{"formula": "BaSiN2", "sg": "Cmce, no. 64", "xc": "a calculation of Ce³⁺'s light (r²SCAN+U ΔSCF and a learned potential's force constants)", "Ce³⁺ emission bandwidth at 300 K (each of the two bands) [meV]": 358}
{"formula": "YTa3N6", "sg": "P2_1/m, no. 11", "xc": "LDA", "total magnetic moment per atom [μ_B/atom]": 0.00}
{"formula": "La7ScTi8Sb8O48", "sg": "P312, no. 149", "xc": "r2SCAN", "cell volume per atom [Å³ per atom]": 13.2}
{"formula": "Rb2Pb2Se3", "sg": "I2_13, no. 199", "xc": "r²SCAN+rVV10", "cell volume per atom [Å³ per atom]": 38.4}
{"formula": "Mn5Ga2Si", "sg": "Cmcm, no. 63", "xc": "r2SCAN", "remark": "the magnetic order is undecided", "largest local moment [Bohr magnetons]": 3.64, "magnetic polarization J [T]": 0.00, "absolute spin polarisation at the Fermi level [%]": 0.00, "energy of the lowest non-ferromagnetic order relative to the ferromagnetic state [meV per magnetic atom]": -3}
{"formula": "Ga2TeS2", "sg": "I4_1md, no. 109", "xc": "r2SCAN", "mass per unit volume [g cm⁻³]": 4.21, "energy above the lowest-energy combination of other phases [meV per atom]": -21, "cohesive energy per atom [eV per atom]": 3.45}
{"formula": "Zn16ZrSi7O32", "sg": "I-4, no. 82", "xc": "r²SCANh", "ΔEf [eV per atom]": -2.29}
{"formula": "NiCuSb2", "sg": "Pmma, no. 51", "xc": "r2SCAN", "bulk modulus B0 [GPa]": 104}
{"formula": "Li2Ag4In3(11-3) surface", "sg": "C2/m, no. 12", "xc": "r2SCAN", "surface energy [J/m^2]": 0.69}
{"formula": "AgCdInS3(010) surface", "sg": "Cc, no. 9", "xc": "r²SCAN+rVV10", "surface energy [J/m^2]": 0.49}
{"formula": "cotunnite HfO2(011) surface", "sg": "Pnma, no. 62", "xc": "r2SCAN", "surface energy [J/m^2]": 1.41}
{"formula": "RbClF", "sg": "I4/mmm", "xc": "HSE06", "computed energy gap [eV]": 4.59}
{"formula": "Mo4N3", "sg": "Imm2, no. 44", "case": "carbon interstitial defect (C_{i})", "xc": "r2SCAN", "C–host binding energy for a single guest atom [eV]": -1.12, "relaxation volume Ω_rel of an interstitial carbon atom [Å^3]": 6.4, "ΔM_tot of the cell on adding one C atom [Bohr magnetons]": 0.00}
{"formula": "Hf4AlSi(001) surface", "sg": "I422, no. 97", "case": "slab: large", "xc": "RPBE", "energy of adsorption of CO (GGA-RPBE) [eV]": -2.688}
{"formula": "Nb3GaC", "sg": "Cmcm, no. 63", "xc": "r2SCAN", "mass per unit volume [g cm⁻³]": 8.05, "energy above the lowest-energy combination of other phases [meV per atom]": -26, "cohesive energy per atom [eV per atom]": 6.53, "density of states at the Fermi energy [per eV per atom]": 0.46}
{"formula": "LuScN2", "sg": "R-3m", "xc": "HSE06", "computed minimum direct energy gap [eV]": 1.73}
{"formula": "Ge3TeS2(11-20) surface", "sg": "P3m1, no. 156", "xc": "band alignment in G0W0 (on r²SCAN's bands)", "remark": "a learned potential puts a cut that couldn't be used 0.12 J/m² lower", "G0W0 ionization potential [eV]": 5.15, "G0W0 electron affinity [eV]": 4.43, "E_CBM − E(H⁺/H₂) at pH 7 (G0W0, vacuum energy scale) [eV]": -0.40, "OER overpotential χ(O₂) supplied by the G₀W₀ valence band edge at pH 7 [eV]": -0.11, "G₀W₀ minimum band-edge margin for overall water splitting at neutral pH on the lowest-energy surface [eV]": -0.40}
{"formula": "Cu2P7", "sg": "C2/m, no. 12", "xc": "r2SCAN", "total magnetic moment per atom [μ_B/atom]": 0.00}
{"formula": "Y2Zn7Al(112) surface", "sg": "P4mm, no. 99", "xc": "r2SCAN", "r2SCAN-calculated energy of nondissociative adsorption of NH3 [eV]": -1.17}
{"formula": "RbHgBr3", "sg": "C2/c", "xc": "HSE06", "computed minimum direct energy gap [eV]": 2.39}
{"formula": "HgIBr", "sg": "Cmc21", "case": "(100) surface", "xc": "r²SCAN+rVV10", "surface energy [J/m^2]": 0.16}
{"formula": "In31TcTe16S32", "sg": "P1", "xc": "r²SCAN+rVV10", "cell volume per atom [Å³ per atom]": 30.9}
{"formula": "Rh2Pt3", "sg": "I4/mmm, no. 139", "xc": "r2SCAN", "elongation of the equilibrium crystal habit": 1, "equilibrium morphology flatness": 1.1, "mean specific surface energy of the Wulff polyhedron [J/m^2]": 1.964, "ΔEf (5 nm particle) [eV per atom]": 0.209, "sphericity of the equilibrium crystal shape": 0.93}
{"formula": "O-Ti2NbAl(041) surface", "xc": "r2SCAN", "work function φ [eV]": 3.89}
{"formula": "KSbP2S6", "sg": "P2_1, no. 4", "xc": "r2SCAN", "total magnetic moment per atom [μ_B/atom]": 0.00}
{"formula": "YPd3S4", "sg": "Pm-3n, no. 223", "xc": "r²SCAN+rVV10", "computed energy gap [eV]": 0.00}
{"formula": "Gd2Os", "sg": "P2_1/m, no. 11", "xc": "r²SCAN+rVV10", "ΔEf [eV per atom]": -0.12}
{"formula": "Ba4Sn11NbO16", "sg": "Pm, no. 6", "xc": "r2SCAN", "cell volume per atom [Å³ per atom]": 19.5}
{"formula": "ScHf4TaGe4", "sg": "P4/m, no. 83", "xc": "PBEsol", "modulus of rigidity [GPa]": 86, "E [GPa]": 214}
{"formula": "Ti5Al2CN2", "sg": "R-3m", "xc": "r2SCAN", "cell volume per atom [Å³ per atom]": 12.6}
{"formula": "Pd4GeAs3", "sg": "Pm", "case": "(101) surface", "xc": "r2SCAN", "surface energy [J/m^2]": 0.74}
{"formula": "Ca3CuAg2", "sg": "Pnma", "xc": "r²SCAN+rVV10", "computed energy gap [eV]": 0.00}